At the PET-OMat-S (machine-learned potential) level, HfFe6Si6 [P6/mmm] (remark: not the ground state) shows a lowest optical phonon frequency at Γ (imaginary shown as negative) of 108.5 cm-1. At the RPBE level, Sn3MoSe8 [P-6m2] (remark: doubtful: it includes the strain energy of another functional's geometry) shows a formation energy per atom of -0.06 eV per atom. According to r²SCAN+rVV10, Ti2CdPb [Pmmm] (+1.5% biaxial strain in the (001) plane, other dimensions held) has a N(E) within ~0.2 eV of E_F of 0.725 states/eV per atom, an average Fermi velocity of 3.450 10⁵ m/s, an E_strain of 6.154 meV per atom and a mean in-plane normal stress in the tension-positive convention of 3.373 GPa. According to HSE03, Mg3SSeTe [P3m1] (at 0.5 GPa) has a calculated min. direct gap of 2.077 eV. At the DFT (PBE) level, tetragonal LaOCl ((001) plane strained biaxially by +3%) (remark: without LO-TO splitting) shows a highest Γ-point phonon frequency of 424 cm-1. According to MACE-MPA-0 (machine-learned potential), ordered In0.5Ga0.5N [P3m1] ([1-100] axis strained uniaxially by -4.5%) has an average volume per atom of 13.5 Å³/atom. At the hybrid DFT (HSE06) level, ordered HgSe0.5Te0.5 [P3m1] shows a calculated energy band gap of 0.00 eV. At the DFT (PBEsol) level, Au2O3 [Fdd2] shows a unit-cell parameter a of 10.47 Å, a unit-cell parameter b of 12.81 Å, a lattice parameter c of 3.910 Å, a D_calc of 11.19 g/cm³, a mean NN distance of 1.979 Å and a shortest Au–neighbor distance in the first coordination shell of 1.959 Å. In experiments on it, a = 10.52, b = 12.827, c = 3.838 Å (diffraction, on the paper's own axes) and the density is 10.61 g/cm³. At the optB88-vdW level, P2Se5 [Fdd2] ((100) plane strained biaxially by -1.2%) (remark: doubtful: the gap is so narrow that the bands may be inverted) shows an electron band mass of 0.98 mₑ. According to PET-MAD-S 1.6 (machine-learned potential), Pb2ZrNbO6 [P4/mmm] (under 20 GPa) has an average volume per atom of 12.6 Å³/atom. According to DFT (PBEsol), Ti5Co11 [P4mm] has a unit-cell parameter a of 3.625 Å, a lattice parameter c of 14.01 Å, a D_calc of 8.008 g/cm³ and a mean NN distance of 2.451 Å. At the DFT (LDA) level, Zr2GeSiO8 [I-4] shows an average volume per atom of 9.8 Å³/atom. According to PBE+D3(BJ), ordered MoS1.5Se0.5 [P3m1] ([1-100] axis strained uniaxially by -3%) has a unit-cell parameter a of 3.115 Å, a lattice parameter c of 12.29 Å, a D_calc of 5.793 g/cm³, a mean NN distance of 2.399 Å, a shortest S–neighbor distance in the first coordination shell of 2.375 Å and a longest S–X distance (X = first-shell neighbor) of 2.408 Å. At the DFT (PBEsol) level, InGa2P3 [I-4m2] shows a modulus of rigidity (Hill average) of 43.86 GPa, a polycrystalline Young's modulus (Hill) of 110.8 GPa, a C11 of 144.2 GPa, a C12 of 30.08 GPa and a C13 of 57.65 GPa. At the PET-MAD-S 1.6 (machine-learned potential) level, ScGaAl2S6 [R3] shows an average volume per atom of 18.5 Å³/atom. According to DFT (PBE), a 2D sheet of Ca2FeO3Cl (biaxial in-plane strain ε = +1%) has a magnetization M of 0.60 Bohr magnetons per atom. At the PBE+U level, EuRhAl4 [Pmma] shows a magnetization M of 0.00 Bohr magnetons per atom. According to DFT (r2SCAN), half-Heusler TmNiBi has a N(E) within ~0.2 eV of E_F of 2.950 states/eV per atom, an average Fermi velocity of 0.545 10⁵ m/s, an electron spin polarization in an energy window around E_F of -92.45 % and a highest spin magnetic moment among all atomic sites of 1.616 Bohr magnetons. At the DFT (LDA) level, Au2Ag3Zn3 [P4mm] shows a formation energy per atom of -0.14 eV per atom. At the DFT (PBE) level, Ba2ZrTiO6 [P4/mmm] ((001) plane strained biaxially by -0.75%) shows an average volume per atom of 13.9 Å³/atom. At the hybrid DFT (HSE06) level, InN shows a calculated min. direct gap of 0.686 eV. When it is measured, the band gap is 0.7 eV (wurtzite, 298 K, approximate). At the DFT (PBEsol) level, NiCuAl2 [P4/mmm] (same cell size and shape as RuCuAl2) (remark: doubtful: differences from other cells or methods may come from unequal k-meshes, smearings or other settings; without LO-TO splitting) shows a highest Γ-point phonon frequency of 316 cm-1. According to DFT (PBEsol), Hf2ZrNbO8 [Amm2] ((010) plane strained biaxially by +1%) has a unit-cell parameter a of 3.592 Å, a unit-cell parameter b of 7.055 Å, a lattice parameter c of 10.31 Å, a D_calc of 8.508 g/cm³, a mean NN distance of 2.047 Å and a shortest Nb–neighbor distance in the first coordination shell of 2.025 Å. According to DFT (PBEsol), Li2GaBC2 [P-6m2] has an average volume per atom of 10.1 Å³/atom.